Computed values

Fe2Ni (P-3m1) (-2.4% biaxial strain in the (0001) plane) was studied in DFT (PBE), where its atomic volume equals 11 Å3/atom.
Experiment gives HfMo2 (Fd-3m) a volume of 17.97 Å³/atom (diffraction). Within r2SCAN meta-GGA, HfMo2 (Fd-3m) is found to have an atomic volume of 18 Å3/atom.
In the lab, In2Te5 (C2/c) shows a volume of 35.19 Å³/atom (diffraction). diindium pentatelluride (In₂Te₅) (I4/m, tetragonal) was studied in DFT (PBE), where its atomic volume equals 37 Å3/atom.
Mg7V (Fm-3m) was studied in r²SCAN+rVV10 (remark: not the ground state; doubtful: it includes the strain energy of another functional's geometry), where its formation energy per atom equals 0.1 eV/atom.
A 2D sheet of Hf₂N₂FBr was studied in HSE06@PBE (remark: doubtful), where its electron affinity χ equals 3.5 eV.
Bi₃AsSe₃ (R3m, rhombohedral) was studied in r2SCAN meta-GGA, where its calculated lowest direct band-gap energy E_dir equals 1.690 eV.
Within DFT (PBEsol), C16 Zr2Ni (I4/mcm) (+3% biaxial strain in the (100) plane, other dimensions held) is found to have a density of states within about 0.2 eV of the Fermi energy of 1.106 states/eV per atom, a strain energy E_s of 24.74 meV/atom and a mean in-plane stress σ_∥ (positive = tensile) of 6.993 GPa.
titanium(II) sulfide (TiS) (P6₃/mmc, hexagonal) (+1.6% [0001] uniaxial strain) was studied in DFT (PBE), where its density of states within about 0.2 eV of the Fermi energy equals 0.512 states/eV per atom.
In the lab, Ba2OI2 (Ibam) shows a = 7.472 Å (single crystal, 173 K, single-crystal X-ray diffraction, on the paper's own axes). Ba₂OI₂ (Ibam, orthorhombic) was studied in DFT (PBE), where its a-axis lattice constant equals 7.760 Å, its length of lattice vector b equals 14.04 Å, its lattice constant c equals 6.870 Å, its density ρ equals 4.832 g cm⁻³, its avg. NN distance r_NN equals 2.978 Å and its minimum first-shell coordination distance d_min of Ba equals 2.541 Å.
Within DFT (PBE), Ta2CuAl5 (P4/mmm) is found to have a formation energy per atom of -0.2 eV/atom.
Within DFT (PBEsol), PdNiAg₂ (Pmmm, orthorhombic) (alternating spin-up and spin-down (100) planes) is found to have a calculated bandgap energy of 0.0 eV.
Measurements on unstrained MgO (rock salt, Fm-3m) find a band gap of 7.7 eV. wurtzite MgO (P63mc) (+3.38% shear strain between [1-100] and [11-20]) was studied in DFT (PBEsol), where its calculated lowest direct band-gap energy E_dir equals 3.364 eV.
Experimentally, CaSnO3 (R-3) at ambient pressure has a volume of 13.29 Å³/atom (diffraction). Within PBE+D3(BJ), calcium tin oxide (CaSnO₃) (R-3, rhombohedral) (P = 9 GPa) is found to have an atomic volume of 13 Å3/atom.
Within MACE-MPA-0 (machine-learned potential), MgIn4P4O (P-43m) is found to have a lowest zone-center optical phonon frequency (negative if imaginary) of -99.14 cm⁻¹.
When AlSb (sphalerite, F-43m) is measured, the band gap is 1.6 eV (298 K). wurtzite aluminum antimonide (P6₃mc, hexagonal) was studied in HSE06@PBE, where its calculated bandgap energy equals 1.5 eV.
Within DFT (PBEsol), HgZnSSe (R3m, rhombohedral) (-1.2% [0001] uniaxial strain) is found to have an a-axis lattice constant of 4.050 Å, a lattice constant c of 20.04 Å, a density ρ of 6.598 g cm⁻³, an avg. NN distance r_NN of 2.439 Å, a minimum first-shell coordination distance d_min of Se of 2.423 Å and a longest center-to-vertex distance in the Se coordination polyhedron of 2.606 Å.
cubic double perovskite MgSr₂TeO₆ was studied in SevenNet-l3i5 (machine-learned potential), where its formation energy per atom equals -2.3 eV/atom.
CaMgS₂ (P4/mmm, tetragonal) was studied in DFT (PBEsol), where its calculated lowest direct band-gap energy E_dir equals 2.284 eV.
Within LAK, MnZnS₂ (Cm, monoclinic) is found to have a largest single-site spin moment (m_max) of 4.269 μ_B.
Ca₃LaSi₈ (P-4m2, tetragonal) was studied in optB88-vdW, where its atomic volume equals 21 Å3/atom.
Within PET-MAD-S 1.6 (machine-learned potential), InAlO₃ (R32, rhombohedral) (-1.5% biaxial strain parallel to (0001)) is found to have an atomic volume of 10 Å3/atom.
RbWN₂F (P4/mmm, tetragonal) was studied in DFT (PBEsol), where its atomic volume equals 13 Å3/atom.
Within DFT-LDA, SiSSe (P3m1) is found to have an atomic volume of 19 Å3/atom.
Within PBE+U, FeNi4Ag3O8 (C2/m) is found to have an atomic volume of 11 Å3/atom.
HfZrNb3CN4 (Imm2) (-1% biaxial strain in the (001) plane) was studied in DFT (PBE), where its longest center-to-vertex distance in the C coordination polyhedron equals 2.267 Å and its strain component in the direction normal to (001) equals 1.034 %.
indium vanadate (InVO₄) (Cmmm, orthorhombic) was studied in DFT (PBEsol), where its calculated bandgap energy equals 0.5 eV.
Within PBE0, ordered Ge₀.₆₂₅Sn₀.₃₇₅ (P3m1, trigonal) (-1.2% [0001] uniaxial strain) (remark: doubtful: the step to a band edge, which was taken from another method's bands, may not hold here) is found to have a calculated lowest direct band-gap energy E_dir of 0.365 eV.
HfZrNbN3 (P-3m1) (P-3m1 order with 33% unlike pairs) was studied in optB86b-vdW, where its calculated bandgap energy equals 0.0 eV.
As measured, unstrained Sr5Bi3 (Mn5Si3 type, P63/mcm) has a = 9.63, c = 7.67 Å and a density of 5.77 g/cm³ (X-ray diffraction). Sr₅Bi₃ (P6₃/mcm, hexagonal) (+0.75% [11-20] uniaxial strain) was studied in DFT (PBEsol), where its a-axis lattice constant equals 9.648 Å, its lattice constant c equals 7.394 Å, its density ρ equals 5.908 g cm⁻³, its avg. NN distance r_NN equals 3.362 Å, its minimum first-shell coordination distance d_min of Sr equals 3.308 Å and its longest center-to-vertex distance in the Sr coordination polyhedron equals 4.122 Å.
Within MACE-MPA-0+D3(BJ) (machine-learned potential), CuMn2AsSe4 (Cm) is found to have a formation energy per atom of -0.2 eV/atom.
Within SCAN, PZT 50/50 (Pb₂ZrTiO₆) (Pmm2, orthorhombic) (+1% biaxial (001) strain at constant perpendicular cell length) (remark: doubtful) is found to have a hole effective mass m_h* harmonically averaged over directions of 0.572 m0.
Within DFT (PBE), Sr3HfTi2O9 (P4/mmm) is found to have a hole effective mass m_h* harmonically averaged over directions of 1.242 m0.